First-principles data

- tetragonal CoKO<sub>2</sub> [I-42d, tetragonal]: r2SCAN+U volume per atom 15.7 Å³ per atom [measured: CoKO2 (P4/nmm): volume = 14.36 Å³/atom (diffraction)]
- Tl2Sr3Pb2F12 [C2/m]: r2SCAN meta-GGA volume per atom 18.6 Å³ per atom
- ZnTe incorporating 20% MgTe and 10^18 lithium atoms per cm³, grown at 800 °C with anion share 1 under a hydrogen pressure of 10^−1 bar and subsequently heat-treated at 500 °C: VASP (PBEsol with hybrid band edges) base-10 logarithm of the equilibrium solubility in cm⁻³ 20.77, supersaturation Δμ -0.489 eV
- Pd2Pt3Ga [P63/mcm]: GGA-PBEsol formation energy from the elements -0.33 eV/atom
- trigonal CoCuGa<sub>3</sub> [P3m1, trigonal]: GGA-PBE ρ 7.56 g/cc, E<sub>compound</sub> − E<sub>competing</sub> phases -5 meV atom⁻¹, cohesion energy 3.50 eV/atom, density of states at the Fermi level 0.29 per eV per atom
- CsCl-type InY(110) slab: GGA-PBE γ<sub>surf</sub> 0.87 J/m²
- tetragonal ordered ZnTe<sub>0.2</sub>Se<sub>0.8</sub> [I-4m2, tetragonal]: r2SCAN+rVV10 net spin moment 0.00 μ_B/atom
- GaSb with 10^20.56 beryllium dopant atoms per cubic centimetre, synthesized at 700 °C with the anion share set to 0.9: HSE (33% exact exchange) with PBEsol spin-orbit shift acceptor level above the valence band maximum 0.0107 eV
- tetragonal CsGa<sub>4</sub>LiPt<sub>3</sub> [P4/mmm, tetragonal]: GGA-PBE volume per atom 22.1 Å³ per atom
- Pt2SnBi [P-6m2]: GGA-PBEsol calculated bandgap energy 0.00 eV
- 16 um 2H-Al<sub>2</sub>GaInN<sub>4</sub> with 2E15/cm3 doping: Band-to-band tunnelling model with HSE06 gap and PBE momentum matrix elements log10 tunnel current at BV -6.96 A/cm²
- monoclinic AlInMgO<sub>4</sub> [C2/m, monoclinic]: r2SCAN+rVV10 formation energy from the elements -2.74 eV/atom
- hexagonal AlInS<sub>3</sub> [P6<sub>1</sub>, hexagonal], P substitutional on S: r2SCAN, against HSE06's band edges E<sub>C</sub> − E<sub>D</sub> 2.45 eV, acceptor transition level relative to the valence band maximum 1.60 eV, min(E<sub>T</sub> − E<sub>V</sub>, E<sub>C</sub> − E<sub>T</sub>) for the deepest defect level 1.60 eV
- orthorhombic GeRuY(101) slab [Pnma, orthorhombic]: learned potential, on a structure that it relaxed and DFT didn't E<sub>ads</sub>(N) (MLIP relaxation and energy) -0.69 eV
- In<sub>2</sub>PSb/InAs heterostructure with a cation-first interface and +0.1% strain in InAs: VASP (LAK) (remark: positive if it keeps its carrier in the second material) valence band discontinuity -0.367 eV, conduction band discontinuity 0.236 eV
- trigonal InK<sub>2</sub>O [P-3m1, trigonal]: optB86b-vdW net spin moment 0.00 μ_B/atom
- monoclinic O<sub>3</sub>SbTl [C2/m, monoclinic]: HSE06 hybrid DFT calculated minimum direct energy gap 3.32 eV
- C15 Al<sub>2</sub>U: the free ion's multiplets free-ion μ<sub>eff</sub> of the f ion at 300 K 3.7 μ_B
- orthorhombic Br<sub>2</sub>O<sub>2</sub>W(100) slab [Pmc2<sub>1</sub>, orthorhombic]: HSE06, with the vacuum from r2SCAN+rVV10 ionization potential from the HSE06 hybrid functional 7.52 eV, E<sub>vac</sub> − E<sub>CBM</sub> (HSE06, most stable face) 5.51 eV
- orthorhombic Te<sub>3</sub>Tm [Cmcm, orthorhombic]: rev-vdW-DF2 (remark: 4f moments left out) net spin moment 0.00 μ_B/atom
- trigonal Ca<sub>2</sub>Mg<sub>3</sub>N<sub>4</sub>Zn [P-3m1, trigonal]: r2SCAN meta-GGA ρ 3.54 g/cc, E<sub>compound</sub> − E<sub>competing</sub> phases 10 meV atom⁻¹, cohesion energy 3.88 eV/atom
- monoclinic Ca<sub>2</sub>H<sub>13</sub>Y<sub>3</sub> [C2/m, monoclinic], element: H, temperature: 600, vacancies: 2: PET-MAD, by classical dynamics log10 of the H tracer diffusion coefficient (or its upper bound) at 600 K with 2% H vacancies, from MD with a universal interatomic potential -5.94 cm²/s, log₁₀ H-ion conductivity (or upper bound) at 600 K with 2% H vacancies from MD with a universal interatomic potential -0.40 S/cm, activation energy for H diffusion with 2% H vacancies from MD with a universal potential 0.44 eV
- C<sub>3</sub>GaTi<sub>4</sub> MAX phase: r2SCAN meta-GGA calculated bandgap energy 0.00 eV
- vacancy on a four-coordinated site in the polar phase of HfO<sub>2</sub> for Δμ(O) = −4.5 eV: our DFT code (r2SCAN, Freysoldt) thermal ionisation energy of the first trapped electron 2.31 eV, optical trap depth of the first electron 3.47 eV, U_eff 0.278 eV, binding energy 0.000 eV